First-principles data

Hf2Si3C5 (space group #160) was studied in SCAN, where its calculated minimum direct energy gap equals 1.066 eV. Ag2TeO3 (space group #12) (-2% strain applied along the [100] axis) was studied in DFT-PBE (remark: doubtful), where its hole conductivity effective mass (directional harmonic mean) equals 1.259 m0. In (space group #229) was studied in DFT (r2SCAN), where its density equals 7.144 g/cm3, its average nearest-neighbor distance equals 3.261 Å, its a-axis length equals 3.765 Å and its mean bond length between the In site and its 8 nearest neighbours equals 3.261 Å. In experiments on In (A6, I4/mmm), the density is 7.31 g/cm³ (298 K). sphalerite (ZnS) was studied in DFT-PBEsol, where its electron effective mass equals 0.17 m0. In experiments on ZnS (F-43m), the electron mass is 0.34 m_e (zincblende, average mass at zone centre). Within DFT (r2SCAN), Pb2HfTiO6 (space group P4mm) is found to have a calculated minimum direct energy gap of 3.329 eV. α-GeSe was studied in r²SCAN+rVV10, where its average volume per atom equals 23.8 Å³ per atom. In the lab, GeSe (Pnma) shows a volume of 22.57 Å³/atom (diffraction). Mo (space group #229) was studied in DFT (r2SCAN), where its electronic density of states near the Fermi level (within about 0.2 eV) equals 0.560 states/eV per atom, its mean Fermi velocity ⟨v_F⟩ equals 8.274 10⁵ m/s, its Hill-averaged shear modulus G_H equals 122.5 GPa, its VRH Young's modulus equals 319.7 GPa, its elastic stiffness c11 equals 488.1 GPa and its elastic stiffness c12 equals 165.3 GPa. Experimentally, it has a shear modulus of 125 GPa (bcc, polycrystal), a Young's modulus of 325 GPa (bcc, 298 K), a C11 of 463.7 GPa (bcc, 298 K) and a C12 of 172 GPa (cubic, single crystal, 298 K, adiabatic). Within PBEsol+U, Cr2O3 (space group R-3c) is found to have an average volume per atom of 9.8 Å³ per atom. When it is measured, the volume is 9.64 Å³/atom (diffraction). Within DFT-PBE, LiI (space group #194) is found to have an a-axis length of 4.235 Å, a c-axis lattice parameter of 6.981 Å, a density of 4.100 g/cm3 and an average nearest-neighbor distance of 3.004 Å. When it is measured, a = 4.48 Å (hexagonal). When LiI (B1, Fm-3m) is measured, the density is 4.06 g/cm³. Ce3ZrO8 (space group #123) was studied in PBE+U, where its bulk modulus B equals 194 GPa. Within DFT (r2SCAN), Pb2TiSnO6 (space group I4mm) is found to have an electron effective mass of 0.33 m0. ordered InP0.5As0.5 (space group #8) was studied in DFT-PBEsol, where its a-axis length equals 21.98 Å, its cell length b equals 4.234 Å, its c-axis lattice parameter equals 7.325 Å, its density equals 5.199 g/cm3, its average nearest-neighbor distance equals 2.569 Å and its conventional-cell β equals 109.4 °. Sn3GeSi2N8 (space group #6) was studied in DFT-PBE, where its calculated energy gap equals 1.15 eV. AlB3N4 (space group #25) (at 0.5 GPa) was studied in GLLB-SC, where its calculated energy gap equals 5.47 eV. Within DFT-PBEsol, TaCrAlC (space group #186) is found to have a formation energy from the elements of -0.35 eV atom⁻¹. In2GaP3 (space group #156) (fixed In2GaAs3 cell) was studied in DFT-PBEsol, where its Hill-averaged shear modulus G_H equals 33.16 GPa, its VRH Young's modulus equals 77.92 GPa, its elastic stiffness c11 equals 87.14 GPa, its elastic stiffness c12 equals 18.68 GPa, its elastic stiffness c13 equals 12.67 GPa and its elastic stiffness c33 equals 97.51 GPa.